compound & symmetry & system & observed & functional & remark & result \\
\hline
InGa2N2As & Imm2 & +1.5% (001) biaxial strain, out-of-plane dimension fixed & - & LDA & - & density of electronic states g(E) within roughly 0.2 eV on either side of the Fermi level 0.159 states/eV per atom; strain energy 5.830 meV per atom; average in-plane normal stress (+ tensile, − compressive) 3.820 GPa \\
Ru3WO8 & Immm & - & - & vdW-DF2 & - & density of electronic states g(E) within roughly 0.4 eV on either side of the Fermi level 0.485 states/eV per atom \\
BaZrO3 & I4/mcm & +3% (001) biaxial strain & - & PET-OMat-S+D3(BJ) (machine-learned potential) & - & strain energy 25.02 meV per atom; average in-plane normal stress (+ tensile, − compressive) 8.518 GPa \\
SrGe2Se3 & P-3m1 & - & - & HSE06 & - & theoretical energy gap 1.33 eV \\
PbSi5C6 & Pmm2 & - & - & PBEsol & - & lowest optical phonon frequency at Γ (imaginary shown as negative) 108.2 1/cm \\
Y2Mn3FeAl4C2 & Fmmm & - & - & PBEsol & - & incompressibility 155 GPa \\
ZnS & P6_3mc & at 5 GPa & ZnS (β, F-43m) at ambient pressure: band gap 3.6 eV (0 K) & PBEsol+D3(BJ) & - & theoretical energy gap 2.26 eV \\
CN & Pnnm & -1% axial strain in the [010] direction & unstrained CN (Pbca): highest zone-centre phonon 2340 cm⁻¹ (20 K, Raman spectroscopy) & MACE-MPA-0+D3(BJ) (machine-learned potential) & without LO-TO splitting & ω_max(Γ) 1176 1/cm \\
ZrNbZn & I4mm & - & - & r2SCAN & - & lowest optical phonon frequency at Γ (imaginary shown as negative) 115.4 1/cm \\
Cs3Ag2Br & P4/mmm & - & - & PBEsol & - & c33 19.84 GPa; c44 8.35 GPa; Poisson's ratio (Voigt–Reuss–Hill average) 0.236; longitudinal sound velocity vl (polycrystalline) 2.091 km/s; polycrystalline transverse sound velocity 1.229 km/s; θD^el 118.9 K \\
Li4CuNBrCl & Imm2 & - & - & MACE-MPA-0+D3(BJ) (machine-learned potential) & - & isotropic shear modulus μ (Hill approximation) 20.37 GPa; Young's modulus (Voigt–Reuss–Hill average) 51.47 GPa; highest Gamma-point phonon wavenumber of the calculated cell 753.4 1/cm; mixing enthalpy with respect to Immm Li4CuNBr2 and Immm Li4CuNCl2 0.669 meV per atom; Poisson's ratio (Voigt–Reuss–Hill average) 0.263; longitudinal sound velocity vl (polycrystalline) 4.653 km/s \\
VRh7 & Fm-3m & - & - & PBEsol & - & lowest optical phonon frequency at Γ (imaginary shown as negative) 101.8 1/cm; dimensionless electron–phonon coupling λel-ph 0.426; electronic MFP λe (T = 300 K) 6.343 nm \\
ordered Mo1.5W1.5Pt & C2 & - & - & HSE06 & - & E_f 0.06 eV atom⁻¹ \\
CaNi2P2 & I4/mmm & - & - & HSE06 & - & E_f -0.90 eV atom⁻¹ \\
Hf2Mo2CN3 & P4/mmm & - & - & HSE06 & - & density of electronic states g(E) within roughly 0.2 eV on either side of the Fermi level 0.464 states/eV per atom \\
Rb2LaYTe4 & P2/m & - & - & PBEsol & - & cell volume per atom 37.8 Å³ per atom \\